Formula & Symmetry & Case & Method & Remark & Result & expt. \\
\hline
Mn₃RuIn₄Sn₄ & P4, no. 75 & - & BEEF-vdW & doubtful: it includes the strain energy of another functional's geometry & excess enthalpy over a mechanical mixture of P4/mbm RuInSn and P4/mbm MnInSn -26.17 meV/atom & - \\
Cs₂TaBr₆ & Fm-3m, no. 225 & (110) surface, film thickness 15.1 Å & hybrid DFT (HSE06) & - & E_vac − EF 3.82 eV & - \\
CaMnCl₆ & C2, no. 5 & 2D slab, 1-layer & r2SCAN+rVV10 & - & CBM depth below vacuum 6.23 eV & - \\
La₂Au₆Al & P-3m1, no. 164 & (11-20) surface, film thickness 6.3 Å & WC & doubtful: it includes the strain energy of another functional's geometry & surface formation energy 1.25 J m⁻² & - \\
KPbBi & P63mc & (10-10) surface, 4.0 Å film & hybrid DFT (HSE06) & doubtful: it includes the strain energy of another functional's geometry & surface formation energy 0.33 J m⁻² & - \\
ScPd₆Ga₂ & C2/m, no. 12 & - & PET-OMat-S (machine-learned potential) & without LO-TO splitting & highest optical phonon frequency at Γ 244 cm-1 & - \\
La2Pd6Al & P-3m1 & (10-10) surface, 5.0 Å film & DFT (PBEsol) & - & surface formation energy 1.32 J m⁻² & - \\
Ba₂In₂O₅ (barium indate) & C2/c, no. 15 & neutral vacancy on the Ba sublattice (site 2 of 2), 36-atom supercell & r2SCANh & - & theoretical largest gap near EF 1.258 eV; theoretical electronic gap between occupied and empty levels 0.000 eV; total spin magnetic moment of the cell 2 Bohr magnetons; largest local magnetic moment (spin contribution) 0.893 Bohr magnetons & Ba2In2O5 (Ima2): optical gap = 2.94 eV (at an unstated temperature, by diffuse reflectance spectroscopy, on a polycrystal) \\